| compound | space group | case | functional | remark | result | observed |
|---|---|---|---|---|---|---|
| Co₄EuNi₆Si₂ | P4/nmm | - | PBE+U | - | net magnetization 0.04 μB/atom | - |
| ordered BaHf₀.₅Zr₀.₅O₃ | P4/mmm | at 1.5 GPa | GGA-PBEsol | - | lattice constant a 4.152 Å; unit-cell parameter c 8.306 Å; crystal density 7.427 g cm⁻³; avg. NN distance r_NN 2.243 Å | - |
| SnS | Pnma | +3% biaxial strain in the (100) plane | HSE06@PBE | - | theoretical energy gap 1.35 eV | unstrained SnS (herzenbergite, Pnma): band gap = 1.1 eV (indirect) |
| In | Fm-3m | - | RPBE | - | DOS near E_F (about ±0.2 eV) 0.481 states/eV per atom; Fermi velocity averaged over the Fermi surface 13.70 10⁵ m/s; isotropic shear modulus μ (Hill approximation) 2.74 GPa; aggregate Young's modulus Y (VRH) 7.97 GPa; elastic stiffness constant C11 31.34 GPa; elastic stiffness constant C12 30.41 GPa | In (face-centred tetragonal, I4/mmm): Young's modulus = 10.8 GPa; In (tetragonal, I4/mmm): shear modulus = 3.8 GPa |
| ScGaN2 | P3m1 | +1.8% shear strain between [11-20] and [0001] | GGA-PBEsol | - | strain-induced change in total energy 0.715 meV per atom; shear stress τ 0.990 GPa | - |
| Ge₂Ni₃PdSi₂ | Pm | at 7.5 GPa | GGA-PBEsol | - | cell volume per atom 12.6 A^3/atom | - |
| MoN₂Ta | P3̄m1 | - | BLYP | - | theoretical energy gap 0.00 eV | - |
| Cl₆NaRb₂Sb | Fm3̄m | on the lattice of Rb2CuSbCl6 | r2SCAN meta-GGA | - | effective mass of electrons 0.57 m₀ | - |
| ordered Sc₃Ga₀.₅Al₀.₅C | P4/mmm | - | PET-OMat-S (machine-learned potential) | - | elastic stiffness constant C44 78.08 GPa | - |
| MoN₂Ti | P3̄m1 | +1% biaxial strain in the (0001) plane | GGA-PBEsol | - | Fermi velocity averaged over the Fermi surface 3.380 10⁵ m/s; strain-induced change in total energy 3.708 meV per atom; mean biaxial stress (tension positive) 6.465 GPa | - |
| Zn3InAlO6 | R3m | - | DFT-LDA | - | cell volume per atom 11.2 A^3/atom | - |
| Al₃As₂P | P3m1 | -2.4% biaxial strain in the (0001) plane | GFN1-xTB (tight binding) | - | strain-induced change in total energy 11.60 meV per atom; mean biaxial stress (tension positive) -3.739 GPa | - |
| B2 RuSc | - | - | GGA-PBE | - | DOS near E_F (about ±0.2 eV) 0.968 states/eV per atom; Fermi velocity averaged over the Fermi surface 4.952 10⁵ m/s | - |
| Cd3Zn3S5Se | P3m1 | +3% uniaxial strain along [11-20] | PBEsol+D3 | - | effective mass of electrons 0.12 m₀ | - |
| N₅Nb₃ | Cmcm | +3.6% uniaxial strain along [100], other dimensions held | GGA-PBE | - | hole effective mass (harmonic mean over directions) 0.627 m₀; strain-induced change in total energy 16.43 meV per atom; σ (uniaxial, tension positive) 11.28 GPa | - |
| BiCl₂PrTe₂ | P4mm | -0.5% uniaxial strain along [110] | PBE+D3(BJ) | - | net magnetization 0.33 μB/atom | - |
| ordered Hf₀.₅Zr₀.₅O₂ | Cmmm | - | DFT-LDA | - | cell volume per atom 12.3 A^3/atom | - |
| YMgGe | Cmcm | - | MACE-MPA-0 (machine-learned potential) | - | lowest optical-branch frequency at the BZ center (negative for an imaginary mode) 86.87 cm-1 | - |
| BiNa₃ | Fm3̄m | - | GGA-PBEsol | - | crystal density 4.206 g cm⁻³; avg. NN distance r_NN 3.291 Å; lattice constant a 7.600 Å; ⟨d⟩ from the Na site to its 8 NNs 3.291 Å | BiNa3 (P63/mmc): density = 3.7 g/cm³ (X-ray density) |
| CaMoO₆Pb₂ | Fm3̄m | on the lattice of Ba2CaMoO6 | SevenNet-0 (machine-learned potential) | without LO-TO splitting | top zone-centre optical mode 761 cm-1 | - |
| AsBaClMn | Cm | +3.6% biaxial strain in the (001) plane | HSE06 hybrid DFT | - | theoretical energy gap 2.00 eV | - |
| ordered Mg₀.₂Zn₀.₈O | R3m | at 10 GPa | r2SCAN meta-GGA | - | hole effective mass (harmonic mean over directions) 0.746 m₀ | - |
| TiNbRu2 | Fm-3m | - | PET-MAD-S 1.6 (machine-learned potential) | - | lowest optical-branch frequency at the BZ center (negative for an imaginary mode) 188.9 cm-1 | - |
| ordered Mg₀.₅Zn₀.₅O | Pmn2₁ | - | GW (G0W0@PBE) | - | theoretical lowest direct bandgap 3.493 eV | Mg0.5Zn0.5O (alloy, P63mc): band gap = 4.5 eV (film) |
| WC-type MoN | - | - | PBE+D2 | - | cell volume per atom 9.9 A^3/atom | MoN (P63mc): volume = 10.01 Å³/atom (diffraction) |
| AlBiGaN | Pmm2 | - | DFT-LDA | doubtful: it includes the strain energy of another functional's geometry | ΔE_f -0.20 eV/atom | - |
| Al₆TiW | C2/m | - | GGA-PBE | - | cell volume per atom 15.4 A^3/atom | - |
| BaSr2V6O18 | C222 | - | PBE+U | - | net magnetization 0.00 μB/atom | - |
| W2SSe3 | - | sheet | RPBE | - | theoretical lowest direct bandgap 1.709 eV | - |
| InGaAlN3 | Cmc21 | at 5 GPa | GGA-PBEsol | - | cell volume per atom 12.0 A^3/atom | - |
| Na2O | P63/mmc | - | GGA-PBE | - | crystal density 2.505 g cm⁻³; avg. NN distance r_NN 2.417 Å; lattice constant a 3.907 Å; unit-cell parameter c 6.215 Å; ⟨d⟩ from the O site to its 3 NNs 2.256 Å | Na2O (Fm-3m): density = 2.395 g/cm³ |
| BaFe₂O₆Ti | P4/mmm | on the lattice of BaFe2ZrO6 | GGA-PBEsol | doubtful | net magnetization 0.51 μB/atom | - |